crystal, symmetry, system, method, result, lab value
orthorhombic LaPt2Al, Cmcm, -, "a learned potential, which relaxed it where DFT didn't", "volume, as a learned potential alone relaxes it 20.02 Å³ per atom; formation energy, as a learned potential alone relaxes it -1.118 eV per atom; energy above rivals, as a learned potential alone relaxes it 3 meV per atom", -
HfTiV, Imma, -, DFT-r2SCAN, volume 18.2 Å³/atom, -
orthorhombic Pb5Ti2O9, Imm2, -, r2SCAN+rVV10, bulk modulus 37 GPa, -
Sc2OsCu, Fm-3m, -, DFT-r2SCAN, magnetic moment 0.00 μB/atom, -
Sr2Sn(OH)8, P21/c, -, r2SCAN+rVV10, density 3.90 g/cm³; energy above competing phases -12 meV/atom; cohesive energy 4.32 eV/atom, -
Eu2RhPd, Amm2, -, "the Hubbard-I limit (on PBEsol, with multiplets scaled to measurement)", "f ion's valence in the Hubbard-I limit 3; energy to bring an electron from the filled bands into the f shell, in the Hubbard-I limit 0.1 eV", -
orthorhombic InOBr, Pmmn, -, DFT-PBE, volume 24.7 Å³/atom, -
tetragonal Cu2ZnCl4, I-42m, -, AFQMC on cohesion (against r2SCAN), correction by AFQMC to the cohesive energy 0.03 eV per atom, -
orthorhombic ordered MnSb0.5As0.5, Pnma, -, DFT-r2SCAN, magnetic moment 1.86 μB/atom, -
Li3CuTiS4, P63mc, -, r2SCAN+D4, formation energy -1.23 eV/atom, -
Gd2RhPd3Sn2, P-4m2, -, DFT-PBE, shear modulus 14.8 GPa; Young's modulus 42 GPa, -
monoclinic K2AgVCl6, C2/m, -, r2SCAN+rVV10, density 2.94 g/cm³; energy above competing phases 21 meV/atom; cohesive energy 3.52 eV/atom, -
Ba2CuPdO4, P-1, -, DFT-r2SCAN, volume 16.9 Å³/atom, -
MgMn2Ti2O8, P-1, -, DFT-PBE, formation energy -2.28 eV/atom, -
rhombohedral Sr4Pt5Ge3, R3, -, DFT-r2SCAN, volume 24.7 Å³/atom, -
tetragonal Ba3TiS5, I4/mcm, -, an optimally tuned hybrid with spin-orbit coupling, calculated band gap 2.75 eV, -
orthorhombic Na4Si5N8, P21212, -, DFT-r2SCAN, density 3.09 g/cm³; energy above competing phases 39 meV/atom; cohesive energy 4.93 eV/atom, -
rhombohedral FeHf(BO3)2, R-3, -, DFT-PBE, calculated least direct gap 0.44 eV, -
Au3Zn, Cmce, -, DFT-PBE, volume 17.1 Å³/atom, volume 16.26 Å³/atom (diffraction)
SrCaHf2O6, P21/m, -, DFT-r2SCAN, density 7.31 g/cm³; energy above competing phases 11 meV/atom; cohesive energy 7.01 eV/atom, -
trigonal Rb3BiF6, P-31c, -, DFT-r2SCAN, volume 24.4 Å³/atom, -
rhombohedral AgCoS2, R-3m, -, r2SCAN+rVV10, density 5.66 g/cm³; energy above competing phases -29 meV/atom; cohesive energy 3.99 eV/atom, -
rhombohedral Sc2Fe3Co, R-3m, -, DFT-r2SCAN, largest atomic moment 2.62 μB; magnetisation 0.91 T; size of the spin polarisation at Fermi level 19 %; lead of parallel spins over the best other order 135 meV per magnetic atom, -
CaC6, R-3m, -, DFT-r2SCAN, bulk modulus 170 GPa, "bulk modulus 119 GPa (rhombohedral, 300 K, synchrotron x-ray diffraction in diamond-anvil cell)"
RbCu2O2, Cmcm, -, DFT-r2SCAN, density 5.30 g/cm³; cohesive energy 3.77 eV/atom, -
rhombohedral NiAl(BO3)(CO3), R-3, -, DFT-r2SCAN, volume 8.6 Å³/atom, -
trigonal NiCuZn3Sb3(10-13), P3m1, non-spin-polarized, DFT-r2SCAN, surface energy 0.71 J/m2, -
orthorhombic BaTe2O6, Cmcm, -, r2SCAN+rVV10, formation energy -1.64 eV/atom, -
orthorhombic Tl2GeBr4Cl2, Imm2, -, r2SCAN+rVV10, calculated band gap 1.06 eV, -
Zr5Al3, I4/mcm, -, DFT-PBE, formation energy -0.38 eV/atom, formation enthalpy -384 kJ/mol (Knudsen effusion)
rhombohedral Fe3AlO6, R3, -, DFT-r2SCAN, magnetic moment 0.50 μB/atom, -
tetragonal Li4UO5, I4/m, -, DFT-r2SCAN, bulk modulus 88 GPa, -